DFT results

hexagonal Cs5CuP2 [P6_3/mmc] / r2SCAN+rVV10 / average volume per atom: 38 Å³ per atom
Ba2Al3 [C2/c] / DFT-r2SCAN / average volume per atom: 31 Å³ per atom
Li3Sr2TaN4 [Pnnm] / DFT-r2SCAN / average volume per atom: 14 Å³ per atom
tetragonal copper dialuminide [I4/mmm] / DFT-r2SCAN / average volume per atom: 14 Å³ per atom; vs measured: CuAl2 (I4/mcm): volume 14.96 Å³/atom (diffraction)
tetragonal Cs3GeCl7 [P4/mbm] / r2SCAN+rVV10 / average volume per atom: 31 Å³ per atom
Y2Fe3Ge5 [Ibam] / DFT-r2SCAN / average volume per atom: 17 Å³ per atom
monoclinic NaLiP2O6 [C2/c] / DFT-r2SCAN / average volume per atom: 11 Å³ per atom
CaPd2Sn [P63/mmc] / DFT-r2SCAN / average volume per atom: 21 Å³ per atom
Na3FeO4 [P2/c] / r2SCAN+U / average volume per atom: 11 Å³ per atom
tetragonal LaSc2Ga [P4/mmm] / DFT-r2SCAN / average volume per atom: 24 Å³ per atom
tetragonal CaLa2SnO [P4/mmm] / r2SCAN+rVV10 / average volume per atom: 25 Å³ per atom
trigonal LiSr3Os2O9 [P-3m1] / DFT-r2SCAN / average volume per atom: 12 Å³ per atom